When Co5Nb in F-43m, no. 216 is calculated with r2SCAN, the atomic volume is 12.0 Å³ per atom.
We ran r2SCAN on Mn4FeRh5 in P4/mmm and found that its atomic volume is 13.8 Å³ per atom.
When C10H11BrN3O3Re in P-1, no. 2 is calculated with r²SCAN+rVV10, the atomic volume is 10.8 Å³ per atom.
When AuGaLa2 in Amm2, no. 38 is calculated with r2SCAN, the atomic volume is 28.0 Å³ per atom.
When CdCl4V in C2/m, no. 12 is calculated with r²SCAN+U+rVV10, the atomic volume is 23.2 Å³ per atom.
We ran r2SCAN on CdMgP2Yb in P3m1, no. 156 and found that its atomic volume is 21.3 Å³ per atom.
When In2SnY5 in I4/mcm, no. 140 is calculated with r2SCAN, the atomic volume is 28.9 Å³ per atom.
When Ba7Cr(BO3)6 in P-1 is calculated with r²SCAN+U, the atomic volume is 14.6 Å³ per atom.
When BiGe2Rh5Y2 in P4/mbm, no. 127 is calculated with r2SCAN, the atomic volume is 17.7 Å³ per atom.
When AgZn5 in P-62m is calculated with r2SCAN, the atomic volume is 14.5 Å³ per atom.
We ran r²SCAN+rVV10 on C26H6F10N2 in P-1, no. 2 and found that its atomic volume is 11.2 Å³ per atom. In experiments on it, the volume is 11.74 Å³/atom (100 K, diffraction).
We ran r2SCAN on Al2Y3Zn3 in Cmcm, no. 63 and found that its atomic volume is 21.2 Å³ per atom.
We ran r2SCAN on In2Pd8Se in P4/mmm, no. 123 and found that its atomic volume is 16.3 Å³ per atom.
When Cu6GeSn in P-6m2, no. 187 is calculated with r2SCAN, the atomic volume is 13.2 Å³ per atom.
We ran r2SCAN on NiRh2 in Pmmm and found that its atomic volume is 12.9 Å³ per atom.
When Co9Nb2Y in R-3m, no. 166 is calculated with r2SCAN, the atomic volume is 13.2 Å³ per atom.
We ran r2SCAN on InLa2Pt3Zn4 in P-4m2, no. 115 and found that its atomic volume is 19.9 Å³ per atom.
When Cu4Ge3Y2Zn in P-4m2, no. 115 is calculated with r2SCAN, the atomic volume is 16.5 Å³ per atom.
We ran r2SCAN on VWCr in Cmcm and found that its atomic volume is 13.5 Å³ per atom.
When CoF8Li3Na3 in C2/m, no. 12 is calculated with r²SCAN+U, the atomic volume is 10.9 Å³ per atom.
We ran r²SCAN+rVV10 on FHNaO4PSn in Pnma, no. 62 and found that its atomic volume is 12.7 Å³ per atom. As measured, it has a volume of 13.12 Å³/atom (diffraction).
When Na2SiZn in Cmcm, no. 63 is calculated with r2SCAN, the atomic volume is 22.6 Å³ per atom.
We ran r2SCAN on Au11Bi3 in Immm, no. 71 and found that its atomic volume is 20.6 Å³ per atom.
When O6PtRuSr2 in C2/m, no. 12 is calculated with r2SCAN, the atomic volume is 13.5 Å³ per atom.
When Al6BaCu in P4/mmm, no. 123 is calculated with r2SCAN, the atomic volume is 20.4 Å³ per atom.
When InNiY in Pnma, no. 62 is calculated with r2SCAN, the atomic volume is 20.1 Å³ per atom.
When La2AgAu in Pmn21 is calculated with r2SCAN, the atomic volume is 28.1 Å³ per atom.
We ran r²SCAN+rVV10 on CuFrSe3Zr in Cmcm, no. 63 and found that its atomic volume is 27.0 Å³ per atom.
When AgPdSn2 in P-3m1, no. 164 is calculated with r2SCAN, the atomic volume is 21.5 Å³ per atom.
We ran r2SCAN on InLa12Ni6 in Im-3, no. 204 and found that its atomic volume is 28.1 Å³ per atom.
When As2Ca2Ni in C2/m, no. 12 is calculated with r2SCAN, the atomic volume is 21.5 Å³ per atom.
We ran r2SCAN on Ag3AuZn2 in C2/m, no. 12 and found that its atomic volume is 16.6 Å³ per atom.